Calculated properties

We ran RPBE on ScNi2Si2 (No. 139) (remark: not checked against measurements) and found that its electron-phonon coupling constant λ is 0.333, its transport electron-phonon coupling constant λ_tr (along a) is 0.361, its transport electron-phonon coupling constant λ_tr (along c) is 0.382 and its logarithmic average phonon energy ω_log is 20.7 meV.

When CsCl-type PdCu is calculated with r2SCAN + spin-orbit coupling (remark: not checked against measurements), the electron-phonon coupling constant λ is 0.106, the transport electron-phonon coupling constant λ_tr is 0.139 and the logarithmic average phonon energy ω_log is 12.7 meV.

We ran RPBE on alpha′-Ag3In (No. 221) (remark: not checked against measurements) and found that its electron-phonon coupling constant λ is 0.408, its transport electron-phonon coupling constant λ_tr is 0.397 and its logarithmic average phonon energy ω_log is 7.45 meV.

When L12 NbZn3 (No. 221) is calculated with GGA-PBEsol (remark: not checked against measurements), the electron-phonon coupling constant λ is 0.174, the transport electron-phonon coupling constant λ_tr is 0.206 and the logarithmic average phonon energy ω_log is 18.5 meV.

We ran r²SCAN on PdAl2 (Fm-3m) (remark: not checked against measurements) and found that its electron-phonon coupling constant λ is 0.416, its transport electron-phonon coupling constant λ_tr is 0.415 and its logarithmic average phonon energy ω_log is 17.9 meV.

We ran GGA-PBEsol on C40 VSi2 (P6222) (remark: not checked against measurements) and found that its electron-phonon coupling constant λ is 0.376, its transport electron-phonon coupling constant λ_tr (along a) is 0.377, its transport electron-phonon coupling constant λ_tr (along c) is 0.404 and its logarithmic average phonon energy ω_log is 33.3 meV.

When NbPd2 (No. 71) is calculated with r2SCAN + spin-orbit coupling (remark: not checked against measurements), the electron-phonon coupling constant λ is 0.403, the transport electron-phonon coupling constant λ_tr (along a) is 0.520, the transport electron-phonon coupling constant λ_tr (along b) is 0.366, the transport electron-phonon coupling constant λ_tr (along c) is 0.383 and the logarithmic average phonon energy ω_log is 16.2 meV.

When auricupride (Cu3Au) is calculated with r²SCAN (remark: not checked against measurements), the electron-phonon coupling constant λ is 0.154, the transport electron-phonon coupling constant λ_tr is 0.160 and the logarithmic average phonon energy ω_log is 13.7 meV. When it is measured, the electron–phonon coupling constant is 0.13 (ordered, 4.2 K, ordered (annealed) alloy, point-contact lambda derived from spectra, point-contact spectroscopy).

We ran r2SCAN + spin-orbit coupling on LiAg2Al (Fm-3m) (remark: not checked against measurements) and found that its electron-phonon coupling constant λ is 0.301, its transport electron-phonon coupling constant λ_tr is 0.313 and its logarithmic average phonon energy ω_log is 15.5 meV.

We ran RPBE on LaPd (Cmcm) (remark: not checked against measurements) and found that its electron-phonon coupling constant λ is 0.359, its transport electron-phonon coupling constant λ_tr (along a) is 0.358, its transport electron-phonon coupling constant λ_tr (along b) is 0.346, its transport electron-phonon coupling constant λ_tr (along c) is 0.349 and its logarithmic average phonon energy ω_log is 8.05 meV.

We ran r2SCAN + spin-orbit coupling on CsCl-type MgRh (No. 221) (remark: not checked against measurements) and found that its electron-phonon coupling constant λ is 0.187, its transport electron-phonon coupling constant λ_tr is 0.199 and its logarithmic average phonon energy ω_log is 14.8 meV.

We ran r2SCAN + spin-orbit coupling on B2 MgAg (remark: not checked against measurements) and found that its electron-phonon coupling constant λ is 0.236, its transport electron-phonon coupling constant λ_tr is 0.249 and its logarithmic average phonon energy ω_log is 12.6 meV.

When C15 MgCu2 is calculated with GGA-PBEsol (remark: not checked against measurements), the electron-phonon coupling constant λ is 0.239, the transport electron-phonon coupling constant λ_tr is 0.226 and the logarithmic average phonon energy ω_log is 16.9 meV.

When MgCu4In (F-43m) is calculated with r2SCAN + spin-orbit coupling (remark: not checked against measurements), the electron-phonon coupling constant λ is 0.371, the transport electron-phonon coupling constant λ_tr is 0.368 and the logarithmic average phonon energy ω_log is 13.6 meV.

When LiCu2Si (No. 225) is calculated with GGA-PBEsol (remark: not checked against measurements), the electron-phonon coupling constant λ is 0.269, the transport electron-phonon coupling constant λ_tr is 0.287 and the logarithmic average phonon energy ω_log is 19.4 meV.

We ran r²SCAN on L12 ScIr3 (Pm-3m) (remark: not checked against measurements) and found that its electron-phonon coupling constant λ is 0.894, its transport electron-phonon coupling constant λ_tr is 0.900 and its logarithmic average phonon energy ω_log is 13.9 meV.

We ran RPBE on CaCo2Si2 (No. 139) (remark: not checked against measurements) and found that its electron-phonon coupling constant λ is 0.176, its transport electron-phonon coupling constant λ_tr (along a) is 0.180, its transport electron-phonon coupling constant λ_tr (along c) is 0.191 and its logarithmic average phonon energy ω_log is 25.3 meV.

When LuGa3 (Pm-3m) is calculated with RPBE (remark: not checked against measurements), the electron-phonon coupling constant λ is 0.640, the transport electron-phonon coupling constant λ_tr is 0.637 and the logarithmic average phonon energy ω_log is 11.5 meV. In the lab, LuGa3 (Pm-3m) shows an electron–phonon coupling constant of 0.55 (cubic AuCu3-type, single crystal, by McMillan's formula, specific heat with McMillan inversion).

We ran r2SCAN + spin-orbit coupling on Ti2PbC MAX phase (remark: not checked against measurements) and found that its electron-phonon coupling constant λ is 0.356, its transport electron-phonon coupling constant λ_tr (along a) is 0.392, its transport electron-phonon coupling constant λ_tr (along c) is 0.423 and its logarithmic average phonon energy ω_log is 25.4 meV.

When Heusler Au2ScAl is calculated with RPBE (remark: not checked against measurements; the phonons aren't converged; the lattice has imaginary phonons at 295 K in one or more functionals), the electron-phonon coupling constant λ is 1.05, the transport electron-phonon coupling constant λ_tr is 1.08 and the logarithmic average phonon energy ω_log is 5.13 meV. In experiments on it, the electron–phonon coupling constant is 0.77 (by McMillan's formula, inverted McMillan formula from Tc and the Debye temperature).

We ran RPBE on D022 Al3Hf (No. 139) (D022 structure) (remark: not checked against measurements) and found that its electron-phonon coupling constant λ is 0.216, its transport electron-phonon coupling constant λ_tr (along a) is 0.229, its transport electron-phonon coupling constant λ_tr (along c) is 0.211 and its logarithmic average phonon energy ω_log is 22.3 meV.

When CuS2 (No. 58) is calculated with GGA-PBEsol (remark: not checked against measurements), the electron-phonon coupling constant λ is 0.411, the transport electron-phonon coupling constant λ_tr (along a) is 0.466, the transport electron-phonon coupling constant λ_tr (along b) is 0.424, the transport electron-phonon coupling constant λ_tr (along c) is 0.470 and the logarithmic average phonon energy ω_log is 18.1 meV. Measurements on CuS2 (Pa-3) find an electron–phonon coupling constant of 0.47 (by McMillan's formula, from Tc and the Debye temperature).

When purple plague (AuAl2) (No. 225) is calculated with r2SCAN + spin-orbit coupling (remark: not checked against measurements), the electron-phonon coupling constant λ is 0.355, the transport electron-phonon coupling constant λ_tr is 0.328 and the logarithmic average phonon energy ω_log is 19.4 meV.

When CsCl-type MgAu is calculated with r2SCAN + spin-orbit coupling (remark: not checked against measurements), the electron-phonon coupling constant λ is 0.450, the transport electron-phonon coupling constant λ_tr is 0.506 and the logarithmic average phonon energy ω_log is 7.51 meV.

When LiNi2Si (No. 225) is calculated with RPBE (remark: not checked against measurements), the electron-phonon coupling constant λ is 0.277, the transport electron-phonon coupling constant λ_tr is 0.299 and the logarithmic average phonon energy ω_log is 18.6 meV.

We ran r2SCAN + spin-orbit coupling on CrB-type ZrAl (Cmcm) (remark: not checked against measurements) and found that its electron-phonon coupling constant λ is 0.445, its transport electron-phonon coupling constant λ_tr (along a) is 0.624, its transport electron-phonon coupling constant λ_tr (along b) is 0.462, its transport electron-phonon coupling constant λ_tr (along c) is 0.451 and its logarithmic average phonon energy ω_log is 16.4 meV.

When YNi4B (P6/mmm) is calculated with RPBE (remark: not checked against measurements), the electron-phonon coupling constant λ is 0.187, the transport electron-phonon coupling constant λ_tr (along a) is 0.182, the transport electron-phonon coupling constant λ_tr (along c) is 0.185 and the logarithmic average phonon energy ω_log is 18.5 meV.

When Ti3SiC2 (No. 194) is calculated with GGA-PBEsol (remark: not checked against measurements), the electron-phonon coupling constant λ is 0.284, the transport electron-phonon coupling constant λ_tr (along a) is 0.314, the transport electron-phonon coupling constant λ_tr (along c) is 0.328 and the logarithmic average phonon energy ω_log is 33.5 meV.

We ran r²SCAN on IrO2 (P42/mnm) (remark: not checked against measurements) and found that its electron-phonon coupling constant λ is 0.166, its transport electron-phonon coupling constant λ_tr (along a) is 0.182, its transport electron-phonon coupling constant λ_tr (along c) is 0.171 and its logarithmic average phonon energy ω_log is 48.3 meV.

We ran RPBE on CaCu2Si2 (I4/mmm) (remark: not checked against measurements) and found that its electron-phonon coupling constant λ is 0.270, its transport electron-phonon coupling constant λ_tr (along a) is 0.271, its transport electron-phonon coupling constant λ_tr (along c) is 0.274 and its logarithmic average phonon energy ω_log is 21.3 meV.

We ran r²SCAN on B20 CoSi (P213) (remark: not checked against measurements) and found that its electron-phonon coupling constant λ is 0.109, its transport electron-phonon coupling constant λ_tr is 0.103 and its logarithmic average phonon energy ω_log is 30.6 meV.

We ran r²SCAN on CuAu3 (No. 221) (remark: not checked against measurements) and found that its electron-phonon coupling constant λ is 0.233, its transport electron-phonon coupling constant λ_tr is 0.242 and its logarithmic average phonon energy ω_log is 8.40 meV.